Simulation summary

SnO2 [I-4] by HSEsol => calculated minimum direct band gap 3.794 eV; vs lab value: SnO2 (P42/mnm): band gap 3.6 eV (bulk)
Bi2Te2Se, 2D slab, +0.8% biaxial strain in its plane by DFT (PBEsol) => calculated minimum direct band gap 1.137 eV
PbCl2, sheet, +4.5% biaxial strain in its plane by HSE06 hybrid DFT => calculated minimum direct band gap 4.843 eV
Sr3Hf2SnO9 [P-3m1] by revPBE => calculated minimum direct band gap 4.016 eV
SiPCl [P1], -0.8% uniaxial strain along [001] by HSE06@PBE => calculated minimum direct band gap 1.501 eV
GaInO3 [P63/mmc] by HSEsol => calculated minimum direct band gap 3.054 eV; vs lab value: GaInO3 (β-Ga2O3 type, C2/m): band gap 3.3 eV (approximate)
ordered Ge0.125Si0.875C [P3m1] by GFN1-xTB (tight binding) => calculated minimum direct band gap 3.053 eV
TaSbO5 [Pm] by DFT (PBEsol) => calculated minimum direct band gap 1.398 eV
ordered Ga0.5In1.5O3 [Pm], +3% uniaxial strain along [100], other dimensions held by HSE06@PBE => calculated minimum direct band gap 2.389 eV
tetragonal PbTiO3 [P4mm] by GW (G0W0@PBE) => calculated minimum direct band gap 4.372 eV
wurtzite GaP [P6_3mc] by GW (G0W0@PBE) => calculated minimum direct band gap 2.161 eV; vs lab value: GaP (wurtzite, P63mc): band gap 2.13 eV (nanostructure, 4 K)
ordered Al0.75In0.25P [P-43m] by GW (G0W0@PBE) => calculated minimum direct band gap 2.295 eV
Sr2OI2 [Ibam], +1% biaxial strain in the (100) plane by DFT (PBE) => calculated minimum direct band gap 3.280 eV
Ga2Al4As3Sb3 [Cm], +4.5% shear strain between [100] and [010] by r2SCAN meta-GGA => calculated minimum direct band gap 0.672 eV
AlB7N8 [Cmm2] by HSE06@PBE => calculated minimum direct band gap 5.437 eV
AlCl3 [R-3], on the lattice of FeCl3 by rVV10 => calculated minimum direct band gap 4.699 eV